Simulation summary

| Formula | Symmetry | System | Functional | Remark | Result | expt. |
|---|---|---|---|---|---|---|
| scheelite-type MoBaO4 | - | [100] axis strained uniaxially by -1.5% | HSE06 hybrid DFT | doubtful | electron band mass 2.18 m0 | - |
| Al2Fe3Mn | Cmmm | under 2 GPa pressure | DFT (PBEsol) | - | electronic density of states near the Fermi level (within about 0.2 eV) 1.071 states/eV per atom; spin polarisation of the electronic states near the Fermi level 41.90 %; highest spin magnetic moment among all atomic sites 1.644 μB | - |
| Cu2AgScF8 | I-4 | +1.2% (001) biaxial strain | HSE06 hybrid DFT | - | average volume per atom 12.7 Å3/atom | - |
| L12 FeNi3 | Pm-3m | +4.5% (111) biaxial strain | PBEsol+SOC | - | net spin moment 1.20 μB per atom | unstrained FeNi3 (Pm-3m): saturation moment per atom 1.183 μB (magnetic induction) |